1. VMn5RhIr5Pd (space group I4mm): r2SCAN max. atomic moment 3.81 Bohr magnetons, magnetisation μ0M 0.00 T, magnitude of the spin polarization at the Fermi level 0.00 %, energy of the lowest non-ferromagnetic order relative to the ferromagnetic state -184 meV per magnetic atom
2. GaCr3O6 (space group I41/amd): HSE06 max. atomic moment 2.37 Bohr magnetons, magnetisation μ0M 0.00 T, energy of the lowest non-ferromagnetic order relative to the ferromagnetic state -36 meV per magnetic atom
3. LiYCo12Ni8AlB6 (space group F-43m): r2SCAN max. atomic moment 1.60 Bohr magnetons, magnetisation μ0M 0.75 T, magnitude of the spin polarization at the Fermi level 32 %, energy of the lowest non-ferromagnetic order relative to the ferromagnetic state 34 meV per magnetic atom
4. KCu3Ni3Ga(P2O7)4 (space group P2): r2SCAN+U max. atomic moment 1.73 Bohr magnetons, magnetisation μ0M 0.02 T, energy of the lowest non-ferromagnetic order relative to the ferromagnetic state -7 meV per magnetic atom
5. MgNiSiO4 (space group Imma): r2SCAN+U max. atomic moment 1.68 Bohr magnetons, magnetisation μ0M 0.00 T, energy of the lowest non-ferromagnetic order relative to the ferromagnetic state -47 meV per magnetic atom
6. ZnV2O4 (space group I41/a): r2SCAN+U max. atomic moment 1.50 Bohr magnetons, magnetisation μ0M 0.00 T, energy of the lowest non-ferromagnetic order relative to the ferromagnetic state -27 meV per magnetic atom [lab value: ZnV2O4 (Fd-3m): ordered moment = 0.65 μB (for V, in the slightly tetragonal phase below 51 K, at 1.8 K, by neutron diffraction, on a powder)]
7. Ni17AgSn4Se4 (space group P4mm): r2SCAN (remark: the magnetic order is undecided) max. atomic moment 0.30 Bohr magnetons, magnetisation μ0M 0.03 T, magnitude of the spin polarization at the Fermi level 3 %, energy of the lowest non-ferromagnetic order relative to the ferromagnetic state -1 meV per magnetic atom
8. AlV2O4 (space group Pmma): r2SCAN+U (remark: the magnetic order is undecided) max. atomic moment 1.90 Bohr magnetons, magnetisation μ0M 0.00 T, magnitude of the spin polarization at the Fermi level 0.00 %, energy of the lowest non-ferromagnetic order relative to the ferromagnetic state -68 meV per magnetic atom
9. Sm5ZrN6 (space group P63/mmc): r2SCAN (remark: 4f moments left out; the magnetic order is undecided) max. atomic moment 0.17 Bohr magnetons, magnetisation μ0M 0.03 T, magnitude of the spin polarization at the Fermi level 7 %, energy of the lowest non-ferromagnetic order relative to the ferromagnetic state 0.0 meV per magnetic atom
10. Sr19O18(O2)2 (space group P4/mmm): r2SCAN (remark: the magnetic order is undecided) max. atomic moment 0.27 Bohr magnetons, magnetisation μ0M 0.03 T, magnitude of the spin polarization at the Fermi level 100 %, energy of the lowest non-ferromagnetic order relative to the ferromagnetic state 0.0 meV per magnetic atom
11. Sr4Ru3O12 (space group R-3): r2SCAN max. atomic moment 1.41 Bohr magnetons, magnetisation μ0M 0.10 T, magnitude of the spin polarization at the Fermi level 100 %, energy of the lowest non-ferromagnetic order relative to the ferromagnetic state -89 meV per magnetic atom
12. Mn3Bi2S2 (space group I213): r2SCAN max. atomic moment 3.70 Bohr magnetons, magnetisation μ0M 0.82 T, magnitude of the spin polarization at the Fermi level 96 %, energy of the lowest non-ferromagnetic order relative to the ferromagnetic state 73 meV per magnetic atom
13. AcMgNi4 (space group F-43m): r2SCAN max. atomic moment 0.25 Bohr magnetons, magnetisation μ0M 0.10 T, magnitude of the spin polarization at the Fermi level 64 %, energy of the lowest non-ferromagnetic order relative to the ferromagnetic state 6 meV per magnetic atom
14. Co4Ga3Ge (space group Im-3m): r2SCAN (remark: the magnetic order is undecided) max. atomic moment 0.84 Bohr magnetons, magnetisation μ0M 0.00 T, magnitude of the spin polarization at the Fermi level 0.00 %, energy of the lowest non-ferromagnetic order relative to the ferromagnetic state -1 meV per magnetic atom
15. L12 TiCo3 (space group Pm-3m): r2SCAN max. atomic moment 1.33 Bohr magnetons, magnetisation μ0M 0.71 T, magnitude of the spin polarization at the Fermi level 93 %
16. MgVSiO4 (space group P4122): r2SCAN+U max. atomic moment 2.15 Bohr magnetons, magnetisation μ0M 0.00 T, energy of the lowest non-ferromagnetic order relative to the ferromagnetic state -221 meV per magnetic atom
17. Cs2AuH2 (space group R-3m): r2SCAN+rVV10 (remark: the magnetic order is undecided) max. atomic moment 0.02 Bohr magnetons, magnetisation μ0M 0.04 T, magnitude of the spin polarization at the Fermi level 36 %
18. CoNiGa2 (space group Fm-3m): r2SCAN max. atomic moment 1.18 Bohr magnetons, magnetisation μ0M 0.33 T, magnitude of the spin polarization at the Fermi level 23 %, energy of the lowest non-ferromagnetic order relative to the ferromagnetic state 35 meV per magnetic atom
19. NaMn4CoBi4 (space group C2/m): r2SCAN max. atomic moment 4.01 Bohr magnetons, magnetisation μ0M 0.87 T, magnitude of the spin polarization at the Fermi level 9 %, energy of the lowest non-ferromagnetic order relative to the ferromagnetic state 9 meV per magnetic atom
20. YbOs2P2 (space group P21/m): r2SCAN (remark: the magnetic order is undecided) max. atomic moment 0.14 Bohr magnetons, magnetisation μ0M 0.02 T, magnitude of the spin polarization at the Fermi level 44 %
21. Y2Co9Si (space group Immm): r2SCAN max. atomic moment 1.87 Bohr magnetons, magnetisation μ0M 1.00 T, magnitude of the spin polarization at the Fermi level 57 %, energy of the lowest non-ferromagnetic order relative to the ferromagnetic state 72 meV per magnetic atom
22. Zr4Au2C3 (space group P4/mmm): r2SCAN (remark: the magnetic order is undecided) max. atomic moment 0.40 Bohr magnetons, magnetisation μ0M 0.05 T, magnitude of the spin polarization at the Fermi level 13 %, energy of the lowest non-ferromagnetic order relative to the ferromagnetic state 2 meV per magnetic atom
23. CaMnPt6Al2 (space group I4/mmm): r2SCAN max. atomic moment 4.24 Bohr magnetons, magnetisation μ0M 0.00 T, magnitude of the spin polarization at the Fermi level 0.00 %, energy of the lowest non-ferromagnetic order relative to the ferromagnetic state -34 meV per magnetic atom
24. Y7Pd2Au (space group Cmc21): r2SCAN max. atomic moment 0.23 Bohr magnetons, magnetisation μ0M 0.12 T, magnitude of the spin polarization at the Fermi level 7 %